First-principles data

orthorhombic CuSn<sub>4</sub> (space group Ccce), +1% uniaxial strain along [010] / PBEsol / volume: 23.5 Å³ per atom
tetragonal Te<sub>2</sub>V<sub>3</sub> (space group I4/mmm) / r²SCAN+rVV10 / energy of formation: -0.25 eV per atom
alpha-HgS, +2.25% shear strain between [0001] and [1-100] / LDA / energy relative to the unstrained cell: 0.820 meV/atom / shear stress: 0.530 GPa
Ba2CuTeO6 (space group I4/mmm) / HSEsol / volume: 13.1 Å³ per atom [measured: Ba2CuTeO6 (I4/m): volume 13.50 Å³/atom (diffraction)]
Rh2O3(II)-type Ga<sub>2</sub>O<sub>3</sub>, +1% biaxial strain in the (010) plane / MACE-MPA-0 (machine-learned potential) / volume: 9.8 Å³ per atom [measured: unstrained Ga2O3 (C2/m): volume 10.44 Å³/atom (273 K, diffraction)]
tetragonal Au<sub>2</sub>CdI<sub>4</sub> (space group P-42m) / PBEsol (remark: doubtful) / mean electronic relative permittivity: 6.837 / long-wavelength refractive index (mean over directions): 2.615
trigonal CdS<sub>3</sub>TeZn<sub>3</sub> (space group P3m1), at 1 GPa / MACE-MPA-0 (machine-learned potential) / volume: 23.6 Å³ per atom
hexagonal GaNiPt (space group P6<sub>3</sub>/mmc) / PBEsol / bulk modulus: 216 GPa
thortveitite-type In<sub>2</sub>O<sub>7</sub>Si<sub>2</sub>, -2% uniaxial strain along [001] / optB86b-vdW / calculated band gap: 2.81 eV
rhombohedral Al<sub>2</sub>Ga<sub>3</sub>In<sub>3</sub>N<sub>8</sub> (space group R3m) / r2SCAN / density: 5.901 g/cm³ / mean distance to the nearest neighbour: 1.964 Å / lattice constant a: 3.282 Å / lattice constant c: 65.12 Å / mean distance from the N site to its 4 nearest neighbours: 2.022 Å
Cd5SSeTe3 (space group R3m), +1.6% uniaxial strain along [0001], other dimensions held / r2SCAN (remark: without LO-TO splitting) / top optical phonon: 263 cm⁻¹
rhombohedral F<sub>6</sub>ZnZr (space group R-3) / HLE16 / calculated band gap: 6.95 eV
tetragonal GeTaTi (space group I4/mmm) / r2SCAN / density of states within about 0.2 eV of the Fermi level: 0.529 states/eV per atom
tetragonal Al<sub>5</sub>Co<sub>4</sub>Pt (space group P4/mmm) / PBEsol / volume: 11.9 Å³ per atom
trigonal CoCuNiSn<sub>2</sub> (space group P3m1) / OFR2 / energy of formation: -0.07 eV per atom
CdHf3N4 (space group Pm-3m) / rSCAN / volume: 11.8 Å³ per atom